Cu2Zn (I4/mmm), (100) surface, 3.9 Å film
functional: DFT (PBEsol)
mean NN distance: 2.487 angstrom
vertical distance between the film's topmost and bottommost nuclei: 2.712 angstrom
minimum nearest-neighbour distance: 2.443 angstrom

magnesium titanate (#155)
functional: DFT (PBE)
hole effective mass (harmonic mean over directions): 1.125 m_e

Si₂CSn (#122)
functional: DFT (PBEsol)
density ρ: 4.649 g/cm3
mean NN distance: 2.104 angstrom
unit-cell edge length a: 5.234 angstrom
length of lattice vector c: 9.748 angstrom
mean bond length at the Sn site for 4-fold coordination: 2.562 angstrom

FeCoSi₂ (iron cobalt silicide) (#4), (100) slab, film thickness 4.4 Å
functional: DFT (r2SCAN)
magnetization M: 0.77 μB per atom

GeSb₂S₄ (#160), neutral antimony antisite on the germanium site (SbGe), 28-atom supercell
functional: rev-vdW-DF2
average outward movement of the atoms coordinating the defect site: 0.043 angstrom
displacement d_max of the most displaced host atom: 0.074 angstrom

2H-cadmium iodide, isolated sheet, 1-layer-thick film
functional: PBE+D3(BJ)
calculated min. direct gap: 2.672 eV
experiment: CdI2 (P63mc): smallest direct gap = 3.8 eV (at an unstated temperature, by optical reflectivity, on a single crystal)

MnNbP₂ (manganese niobium phosphide) (#164)
functional: optB86b-vdW
electronic density of states near the Fermi level (within about 0.2 eV): 0.593 states/eV per atom
mean carrier speed at the Fermi energy: 3.029 10⁵ m/s
spin polarisation near the Fermi level: -11.21 %
highest spin magnetic moment among all atomic sites: 1.992 Bohr magnetons

TiHfCN (#123), substitutional bismuth on the titanium site (BiTi), substitution level 1/8
functional: DFT (PBE)
unit-cell edge length a: 3.177 angstrom
length of lattice vector c: 4.551 angstrom
average distance from the dopant site to its 6 nearest neighbors: 2.396 angstrom
volumetric strain based on volume per atom: 3.853 %

ordered W₀.₅Mo₀.₅ (#74), (001) slab, film thickness 9.0 Å
functional: DFT (PBE)
surface energy σ: 3.05 J m⁻²

ordered Sn₀.₅Ge₀.₅O₂ (#14), (010) slab, film thickness 7.0 Å
functional: HSE06@PBE
electron affinity χ: 6.19 eV

Sr₄Sb₄BiP₃ (#107)
functional: LAK
electronic density of states near the Fermi level (within about 0.4 eV): 0.219 states/eV per atom

intermetallic TiW₂ (#69), (100) slab, film thickness 4.7 Å
functional: DFT (PBEsol)
WF: 3.72 eV

ditantalum silicide (#140), (101) slab, film thickness 7.9 Å
functional: DFT (PBE)
electronic density of states near the Fermi level (within about 0.2 eV): 0.815 states/eV per atom

tantalum carbide (#186), neutral carbon vacancy defect (VC) (site 3 of 3), 36-atom supercell
functional: revPBE
electronic density of states near the Fermi level (within about 0.4 eV): 0.426 states/eV per atom

intermetallic CoFe (#187), (112̄0) slab, film thickness 8.7 Å
functional: DFT (r2SCAN)
remark: doubtful: it includes the strain energy of another functional's geometry
surface energy σ: 1.56 J m⁻²

In₂AlGaZn₂O₈ (#160)
functional: hybrid DFT (HSE06)
remark: doubtful: it includes the strain energy of another functional's geometry
energy relative to the composition-weighted average of InGaZnO₄ and InAlZnO₄ in their R3m forms: 1.682 meV per atom

SrCaIr₂O₆ (strontium calcium iridium oxide) (#38)
functional: DFT (PBEsol)
magnetization M: 0.03 μB per atom

Co2GeSi (C2/m), (100) surface, 11.6 Å film
functional: DFT (r2SCAN)
electronic density of states near the Fermi level (within about 0.2 eV): 0.595 states/eV per atom

zinc blende boron nitride
functional: PET-OMAD-S+D3(BJ) (machine-learned potential)
average volume per atom: 5.8 Å^3/atom
experiment: volume = 5.91 Å³/atom (diffraction)

Ga₂S₂Te (#109), substitutional arsenic on the tellurium site (AsTe), x_As = 25%
functional: DFT (r2SCAN)
unit-cell edge length a: 7.082 angstrom
length of lattice vector c: 10.28 angstrom
average distance from the dopant site to its 2 nearest neighbors: 2.440 angstrom
volumetric strain based on volume per atom: -1.096 %

WTeMo₂O₁₂ (#75)
functional: PBE0
remark: doubtful: it includes the strain energy of another functional's geometry
energy relative to the composition-weighted average of WMoO₆ and TeMoO₆ in their P4cc forms: 12.31 meV per atom

CaCdCl4 (C2/m), sheet, 1 layer
functional: PBE+D3(BJ)
electron affinity χ: 3.95 eV

TlH (thallium hydride), isolated sheet
functional: DFT (PBE)
unit-cell edge length a: 3.600 angstrom
thickness d from the bottommost to the topmost atom: 2.982 angstrom
mean bond length at the H site for 5-fold coordination: 2.569 angstrom

ordered W₀.₅Mo₀.₅Se₂ (#187)
functional: DFT-LDA
calculated largest energy gap near the Fermi level: 0.733 eV
calculated energy gap between occupied and unoccupied states: 0.733 eV
experiment: W0.5Mo0.5Se2 (monolayer, P63/mmc): optical gap = 1.65 eV (monolayer, 12 K, photoluminescence)